First-principles data

With PBE, we obtain for ZrFeP [P-62m] a net magnetic moment μ of 0.39 Bohr magnetons per atom.
With PBE, we obtain for WMo3N4 [C2/m] (+0.75% biaxial strain in the (001) plane) an a of 12.54 Å, a lattice constant b of 2.879 Å, a c-axis length of 4.935 Å, a crystal density of 10.74 g/cm³, a mean distance to the closest neighbouring atom of 2.178 Å and a shortest Mo–X distance (X in the first shell) of 2.179 Å.
With LDA, we obtain for β-NaFeO2-type zinc germanium nitride a calculated Eg of 2.02 eV. In the lab, it shows a band gap of 3.2 eV (powder, diffuse reflectance at room temperature).
Calculations on Ru2Ni2CuAl5 [P2/m] (-1.2% uniaxial strain along [001]) with PBEsol yield a d_max from Al to its first coordination shell of 3.059 Å.
With PBE, we obtain for hafnium titanate (HfTiO4) [P2_1/m] (at 3 GPa) a cell volume per atom of 10.7 Å^3/atom.
With MACE-MPA-0 (machine-learned potential), we obtain for α-molybdenum disilicide a cell volume per atom of 13.6 Å^3/atom. When MoSi2 (I4/mmm) is measured, the volume is 13.42 Å³/atom (diffraction).
With vdW-DF2, we obtain for La4LuSc3O12 [P-1] (-1% uniaxial strain along [001]) a calculated Eg of 3.84 eV.
Calculations on Zn2STe [P3m1] with LDA yield a calculated Eg of 0.33 eV. When ZnS0.5Te0.5 (alloy) is measured, the band gap is 2.36 eV.
Calculations on Hg5S2Se2Te [C222] with Stillinger-Weber (force field) yield a bulk elastic modulus of 55 GPa.
With PBEsol, we obtain for a sheet of HfSnS2Se2 (-1% uniaxial strain in its plane, at right angles to a shortest lattice vector) an elastic strain energy of 0.810 meV atom⁻¹ and a 2D uniaxial stress σ (positive in tension) of -0.618 N/m.
Calculations on a two-dimensional crystal of tungsten diselenide (WSe2) with PBEsol yield an average in-plane Young's modulus of the sheet of 125.3 N/m.
With PET-OMat-S (machine-learned potential), we obtain for Ti3IrSi4 [Pm] (-1.6% biaxial strain in the (001) plane) an elastic strain energy of 5.290 meV atom⁻¹ and an avg. in-plane stress (+ = tension) of -3.576 GPa.
Calculations on Ru4Ge3Si [R3] with HSE06 (remark: doubtful: the step to a band edge, which was taken from another method's bands, may not hold here) yield a calculated Eg of 0.64 eV.
Calculations on Al2NP [R3m] with LDA yield an elastic stiffness coefficient c44 of 53.89 GPa.
With PBE, we obtain for Ga3AlN2As2 [Cmm2] (+1% biaxial strain in the (001) plane) a calculated Eg of 0.00 eV.
With SevenNet-0 (machine-learned potential), we obtain for RuVO3 [R3c] (remark: not the ground state; doubtful: it relaxed to a cell whose proportions differ from the given one's by over 8%) a cell volume per atom of 10.7 Å^3/atom.